crystal; space group; system; method; remark; result; measured
Al₂Ga₂P₃Sb; No. 5; -; BEEF-vdW; -; computed lowest direct bandgap 1.231 eV; -
dicalcium nitride hydride (Ca₂NH); No. 160; -; GGA-PBEsol; -; computed energy band gap 1.97 eV; -
Pb2Zn2Se3Te; Pm; -; HSE; -; computed lowest direct bandgap 1.724 eV; -
RbNaCdF6; P312; -; r²SCAN; -; "density 3.252 g/cc; mean nearest-neighbour distance 2.161 Å; unit cell dimension a 5.799 Å"; -
Y₅SbBi₄; No. 71; -; SevenNet-l3i5 (machine-learned potential); -; volume per atom 31.5 Å3/atom; -
VCr2; I4/mmm; -; DFT-LDA; -; softest optical mode frequency at q = 0 (negative if unstable) 251.4 cm⁻¹; -
RbPtO6Cl; P312; -1% uniaxial strain along [0001]; GGA-PBEsol; without LO-TO splitting; highest Γ-point phonon frequency 727 cm⁻¹; -
chromic chloride (CrCl₃); No. 167; on the lattice of MoCl3; GGA-PBEsol; -; magnetization M 0.00 μB/atom; unstrained CrCl3 (R-3): saturation moment per atom = 0.72 μB (in a saturating field, magnetometry)
V2O5; P-1; -; HSE06+D3(BJ); -; volume per atom 12.8 Å3/atom; V2O5 (Pmmn): volume = 12.80 Å³/atom (292 K, diffraction)
antiperovskite SnSr₃O; No. 221; +0.8% uniaxial strain along [001]; AM05; without LO-TO splitting; highest Γ-point phonon frequency 245 cm⁻¹; -
GeSi3; P-4m2; +1.5% biaxial strain in the (001) plane; GFN1-xTB (tight binding); -; volume per atom 22.9 Å3/atom; -
Al₄V₄Nb₃Ta; No. 25; +1% biaxial strain in the (001) plane; HSE; -; "N(E) within ~0.4 eV of E_F 0.602 states/eV per atom; strain energy E_s 3.169 meV/atom; average of the two in-plane principal stresses (tension taken as positive) 3.076 GPa"; -
Sn₃In₅Ni₄; No. 215; -; r²SCAN; -; volume per atom 19.5 Å3/atom; -
Rh₄As₄SO₃; No. 8; -; MACE-MPA-0 (machine-learned potential); without LO-TO splitting; highest Γ-point phonon frequency 467 cm⁻¹; -
D022 TaNi3; I4/mmm; -; r²SCAN; -; volume per atom 12.0 Å3/atom; volume = 12.26 Å³/atom (diffraction)
Ni₂NbHf₃; No. 42; -; HSE; -; softest optical mode frequency at q = 0 (negative if unstable) 91.32 cm⁻¹; -
Pt₃ZrSc₂; No. 71; -; HSE; -; computed energy band gap 0.00 eV; -
PbMn₂BaGe; No. 63; -; HSE; not the ground state; computed energy band gap 0.00 eV; -
D022 Ni₃Nb; -; +1% uniaxial strain along [001]; PET-OMat-S (machine-learned potential); -; volume per atom 12.4 Å3/atom; unstrained Ni3Nb (I4/mmm): volume = 12.14 Å³/atom (diffraction)
ordered AlP₀.₈Sb₀.₂; No. 8; -; RS-DDH; -; computed lowest direct bandgap 1.473 eV; -
Ca2Co4B4ON; Cmmm; +2.4% uniaxial strain along [100]; CHGNet 0.3.0 (machine-learned potential); -; "strain energy E_s 2.363 meV/atom; uniaxial stress (+ tensile, − compressive) 3.004 GPa"; -
ordered W₀.₆₂₅Mo₀.₃₇₅; No. 6; -; PBEsol+SOC; doubtful: it includes the strain energy of another functional's geometry; E_form 0.11 eV per atom; -
β-TaNO; P21/c; -1% biaxial strain in the (001) plane; r²SCAN; -; "softest optical mode frequency at q = 0 (negative if unstable) 134.0 cm⁻¹; average high-frequency dielectric constant 7.919; polarization-averaged long-wavelength refractive index 2.814"; -
Pt₂YMg₂; No. 139; -; HISS; -; computed energy band gap 0.00 eV; -
Ba₃GeO₅; No. 215; -; BLYP; -; "Voigt–Reuss–Hill shear modulus 21.56 GPa; isotropic Young's modulus in the Voigt–Reuss–Hill (VRH) scheme 58.26 GPa; stiffness matrix element C11 86.16 GPa; stiffness matrix element C12 54.69 GPa; stiffness matrix element C44 26.63 GPa"; -
ordered HgSe₀.₂₅Te₀.₇₅; No. 38; -; r²SCAN; -; "density 7.719 g/cc; mean nearest-neighbour distance 2.764 Å; unit cell dimension a 4.584 Å; lattice constant b 9.172 Å; unit-cell edge length c 12.94 Å; average distance from the Hg site to its 4 nearest neighbors 2.807 Å"; -
ordered Sc₀.₅In₀.₅N; No. 166; at 10 GPa; r²SCAN; -; volumetric strain -4.452 %; -
vanadium(IV) selenide (VSe₂); No. 166; -; DFT-LDA; -; magnetization M 0.00 μB/atom; -
GaPOS₃; No. 1; -2.4% uniaxial strain along [001]; r²SCAN; -; computed lowest direct bandgap 3.427 eV; -
NbHf₂Sb; No. 123; -; rVV10; -; "N(E) within ~0.2 eV of E_F 0.657 states/eV per atom; average v_F 4.169 10⁵ m/s"; -
elemental gallium (Ga); No. 166; at 2 GPa; HSE; -; volume per atom 21.4 Å3/atom; Ga (Cmcm) at ambient pressure: volume = 18.68 Å³/atom (257 K, diffraction)
In2Al3P3As2; R3m; -; r²SCAN; -; computed lowest direct bandgap 1.548 eV; -